Calculated properties

(10-1) monoclinic NiP4O11 surface in P21/c, no. 14, outermost layer half a plane of O, subsurface half a plane of O, PO, P, PO, half a plane of O, 2 O, half a plane of O, 2 O, O, P, Ni, Ni, P, O, 2 O, 2 O, 2 O, 2 O, PO, P, PO, PO, P, PO, 2 O, 2 O, 2 O and 2 O, from the bulk band edges by hybrid DFT (HSE06) → ionization potential 9.85 eV
(001) triclinic Y6CrGe2S14 surface in P1, no. 1, outermost layer S, subsurface S, Y, GeS, S, Y, YS, 2 S and Cr, from the bulk band edges by hybrid DFT (HSE06) → ionization potential 5.34 eV
(110) tetragonal SrTe3O8 surface in P42/m, no. 84, outermost layer half a plane of Sr, subsurface O, from the bulk band edges by DFT (r2SCAN) → ionization potential 5.22 eV
(11-20) hexagonal La3CrWO6S3 surface in P63/m, no. 176, outermost layer half a plane of La, subsurface S, from the bulk band edges by DFT (r2SCAN) → ionization potential 4.06 eV
Ti2Fe2RhIrAl2 in P-4m2, (100) surface, ending in TiFeIrAl over TiFeRhAl, from the bulk band edges by hybrid DFT (HSE06) → ionization potential 4.77 eV
(100) monoclinic La2(SO4)3 surface in C2/c, no. 15, outermost layer half a plane of O, subsurface S, from the bulk band edges by hybrid DFT (HSE06) → ionization potential 10.27 eV
(110) tetragonal ZnSnP2 surface in P-4m2, no. 115, outermost layer half a plane of P, subsurface ZnSn, from the bulk band edges by hybrid DFT (HSE06) → ionization potential 5.68 eV [experiment: ZnSnP2 (I-42d): ionisation energy 5.2 eV]
(001) monoclinic SrAgVO4 surface in P21/m, no. 11, outermost layer O, subsurface Ag and V, from the bulk band edges by hybrid DFT (HSE06) → ionization potential 7.50 eV
Cu2ZrF8 in I222, (001) surface, ending in 2 F over Cu and 2 F, from the bulk band edges by DFT (r2SCAN) → ionization potential 7.86 eV
(100) orthorhombic Sr3AlAs3 surface in Cmce, no. 64, outermost layer 2 Sr, subsurface 2 As, from the bulk band edges by hybrid DFT (HSE06) → ionization potential 3.74 eV
(101) tetragonal BeZnSn2As4 surface in I-4, no. 82, outermost layer half a plane of Zn, subsurface As, from the bulk band edges by hybrid DFT (HSE06) → ionization potential 5.03 eV
(010) monoclinic ZnSe2O5 surface in C2/c, no. 15, outermost layer 2 O, subsurface ZnO, from the bulk band edges by hybrid DFT (HSE06) → ionization potential 7.96 eV
(001) orthorhombic ordered CaSe0.8S0.2 surface in Immm, no. 71, outermost layer half a plane of CaSe, subsurface CaSe and CaS, from the bulk band edges by r2SCAN+rVV10 → ionization potential 5.01 eV
(01-1) triclinic Fe5(PO4)4 surface in P-1, no. 2, outermost layer FeO, subsurface O, from the bulk band edges by r2SCAN+U → ionization potential 6.40 eV
(001) orthorhombic KY2CuS4 surface in Cmcm, no. 63, outermost layer S, subsurface Y, from the bulk band edges by hybrid DFT (HSE06) → ionization potential 5.67 eV
Be2Sn2As3P in C2, (001) surface, ending in Sn over As, from the bulk band edges by hybrid DFT (HSE06) → ionization potential 5.23 eV